{"formula": "Sn2Ge5Si", "sg": "P3m1", "xc": "PET-OMat-S (machine-learned potential)", "remark": "without LO-TO splitting", "ω_max(Γ) [1/cm]": 360}
{"formula": "Ruddlesden-Popper Sr2TiO4", "sg": "I4/mmm", "case": "(110)-plane biaxial strain: +0.5%", "xc": "rigid-ion Morse (force field)", "remark": "without LO-TO splitting", "ω_max(Γ) [1/cm]": 692, "expt.": "unstrained Sr2TiO4 (I4/mmm): highest zone-centre phonon = 578 cm⁻¹ (powder, Raman)"}
{"formula": "Si2CSn", "sg": "Fmm2", "xc": "GGA-PBEsol", "remark": "without LO-TO splitting", "ω_max(Γ) [1/cm]": 685}
{"formula": "Heusler VNi2Sn", "xc": "PET-OMat-S (machine-learned potential)", "remark": "without LO-TO splitting", "ω_max(Γ) [1/cm]": 200}
{"formula": "LuMoN3", "sg": "Cmcm", "xc": "GGA-PBEsol", "remark": "without LO-TO splitting", "ω_max(Γ) [1/cm]": 915}
{"formula": "Ti4CN3", "sg": "Pmmm", "xc": "GGA-PBEsol", "remark": "without LO-TO splitting", "ω_max(Γ) [1/cm]": 659}
{"formula": "Ga7P4Sb3", "sg": "R3m", "xc": "GGA-PBEsol", "remark": "without LO-TO splitting", "ω_max(Γ) [1/cm]": 357}
{"formula": "Na3AuI2", "sg": "I4/mmm", "xc": "HSE06 hybrid DFT", "remark": "without LO-TO splitting", "ω_max(Γ) [1/cm]": 144}
{"formula": "Cd4HgZnSe6", "sg": "P3m1", "xc": "MACE-MPA-0 (machine-learned potential)", "remark": "without LO-TO splitting", "ω_max(Γ) [1/cm]": 198}
{"formula": "Hf2TiS6", "sg": "P-3m1", "case": "(0001)-plane biaxial strain: +2%", "xc": "DFT-LDA", "remark": "without LO-TO splitting", "ω_max(Γ) [1/cm]": 333}
{"formula": "In2GaAlP4", "sg": "Pm", "case": "-3% uniaxial strain along [010]", "xc": "GGA-PBEsol", "remark": "without LO-TO splitting", "ω_max(Γ) [1/cm]": 422}
{"formula": "AgAuBr2Cl2", "sg": "P-1", "case": "(001)-plane biaxial strain: -1.5%", "xc": "rVV10", "remark": "without LO-TO splitting", "ω_max(Γ) [1/cm]": 310}